Computed values

Calculations on MgPtSbZn (F-43m) (at the lattice parameters of LiMgPtSb) with HSE06 yield a density of states within about 0.2 eV of the Fermi energy of 0.443 states/eV per atom and a Fermi velocity averaged over the Fermi surface of 8.324 10⁵ m/s. Calculations on MgPb3S4 (C2/m) with PBEsol yield a min. optical phonon freq. at Γ (imag. as negative) of 50.52 cm-1. Calculations on As3Cd2NSn2 (C2) with PBEsol yield a bulk modulus of 65 GPa. Calculations on As3Ga3InP (Amm2) with HSE06 yield a theoretical lowest direct band-gap energy E_dir of 0.864 eV. With vdW-DF3-opt1, we obtain for Ca2O4Ti (Pbam) a V/N of 11.9 Å3/atom. With r2SCAN, we obtain for Nb2RuAl3 (R-3m) a V/N of 15.5 Å3/atom. With WC, we obtain for AuPSr2 (R-3m) (remark: doubtful: it relaxed to a cell whose proportions differ from the given one's by over 8%) a theoretical bandgap of 0.13 eV. With HSE06, we obtain for AlAs3GaIn2P (Pmm2) a mean In–neighbor distance (4 nearest neighbors) of 2.598 Å. Calculations on In2AsSb (I-42d) with PBE0+SOC yield a theoretical bandgap of 0.67 eV. In the lab, InAs0.50Sb0.50 (alloy, zinc blende, F-43m) shows a band gap of 0.11 eV (film, 5 K, magneto-infrared transmission). Calculations on CaIr2NbTi (I-4m2) with revTPSS yield a formation energy from the elements of -0.45 eV atom⁻¹. Calculations on PdPtS8Sn2 (P-1) ((100) plane strained biaxially by +2.4%) with rVV10 (remark: without LO-TO splitting) yield an ω_max(Γ) of 309 cm-1. With r2SCAN, we obtain for HgSb2Se2Cl2 (C2/m) an a of 14.83 Å, a cell length b of 3.969 Å, a unit-cell edge length c of 7.344 Å, a density of 5.411 g/cm3, an average distance from each atom to its closest neighbor of 2.800 Å and a lattice parameter β (conventional cell) of 107.2 °. Calculations on AsB4N2P (Pm) (P = 4.5 GPa) with PBEsol yield a min. optical phonon freq. at Γ (imag. as negative) of 158.1 cm-1. Calculations on greenockite (CdS) with PET-OMat-S (machine-learned potential) yield a V/N of 26.2 Å3/atom. In the lab, CdS (P63mc) shows a volume of 25.12 Å³/atom (diffraction). With PET-OMat-S (machine-learned potential), we obtain for CaAu2Sn2 (P21/m) a V/N of 25.3 Å3/atom. Calculations on AlBeInS3Se (P1) with r2SCAN yield a formation energy from the elements of -1.03 eV atom⁻¹. With PET-MAD-S 1.6 (machine-learned potential), we obtain for As4GaIn4Sb (R3m) a stiffness matrix element C44 of 21.80 GPa, a ν_H of 0.299, an empirically estimated Vickers hardness of 3.782 GPa, a longitudinal wave velocity of the polycrystalline aggregate of 3.970 km s⁻¹, a transverse elastic wave velocity in the polycrystal of 2.127 km s⁻¹ and a Debye temperature from elastic constants of 231.5 K. Calculations on Al5Cu4Ir (P4/m) with PBEsol yield a ρ(300 K) of 15.6 μΩ·cm. With r2SCAN, we obtain for I2K2LiORb (I4mm) a formation energy from the elements of -1.57 eV atom⁻¹. Calculations on Ag2In2Se3Te3Zr2 (Pm) with LDA (remark: doubtful: it includes the strain energy of another functional's geometry) yield a formation energy from the elements of -0.56 eV atom⁻¹. With r²SCAN+D3(BJ), we obtain for Ge2PdS4SeTe (P1) a formation energy from the elements of -0.30 eV atom⁻¹. With r²SCAN0, we obtain for Al3As6Ga4N (R3m) a V/N of 20.7 Å3/atom. With LDA, we obtain for Cu3Hg2Zn (P-3m1) a density of states within about 0.2 eV of the Fermi energy of 0.236 states/eV per atom. With HSEsol+SOC, we obtain for IrPdCuGa (F-43m) (+2% biaxial strain in the (001) plane, other dimensions held) a density of states within about 0.2 eV of the Fermi energy of 0.254 states/eV per atom, a Fermi velocity averaged over the Fermi surface of 7.143 10⁵ m/s, a strain energy of 14.74 meV/atom and an average in-plane normal stress (+ tensile, − compressive) of 8.570 GPa. With PBEsol, we obtain for Pt2CuAu (I4/mmm) a directionally averaged resistivity–mean free path product of 8.191 10⁻¹⁶ Ω m², a basal-plane ρλ of 7.860 10⁻¹⁶ Ω m², a ρ × λ parallel to the c axis of 8.945 10⁻¹⁶ Ω m² and a ν_H of 0.405. Calculations on Ge2N2O (Cmc2_1) with SevenNet-0 (machine-learned potential) yield a formation energy from the elements of -0.59 eV atom⁻¹. With PBEsol, we obtain for N2NbRu (Pmc2_1) a ρ(300 K) of 75.7 μΩ·cm. Calculations on Co4GeNb2Si3Ta2 (I-42m) with mBJ yield an electron band mass of 0.23 m_0. With PET-OMat-S (machine-learned potential), we obtain for HgMg2O3 (P4/nmm) (remark: without LO-TO splitting) an ω_max(Γ) of 622 cm-1. With HSE06, we obtain for Al2As2CdO2Zn (P2_1) a formation energy from the elements of -1.06 eV atom⁻¹. With r2SCAN, we obtain for Sr2Ni3P4 (P-4m2) a phonon resistivity ρ_ph perpendicular to c at T = 300 K of 31.69 μΩ·cm, a c-axis electron-phonon resistivity at 300 K of 32.01 μΩ·cm, an e-ph coupling constant of 0.431 and a conduction-electron mean free path at 300 K of 4.929 nm. Calculations on InSb (R-3m) with r2SCAN yield a V/N of 28.2 Å3/atom. Experiment gives InSb (F-43m) a volume of 33.98 Å³/atom (diffraction).